Crystal  Space group  Theory  Remark  Cell volume per atom [Å^3/atom]  experiment
Al6 Ga4 In1 N12 Sc1  P1  DFT-r2SCAN  -  11.4  -
Bi2 Se3  Pnma  DFT-r2SCAN  -  29.7  volume = 28.11 Å³/atom (diffraction)
O3 Si1 Zn1  C2/m  rigid-ion Morse (force field)  doubtful: it relaxed to a cell whose proportions differ from the given one's by over 8%  10.8  O3 Si1 Zn1 (C2/c): volume = 11.05 Å³/atom (diffraction)
MoB  I41/amd  PET-OMAD-S (machine-learned potential)  -  10.2  volume = 10.23 Å³/atom (diffraction)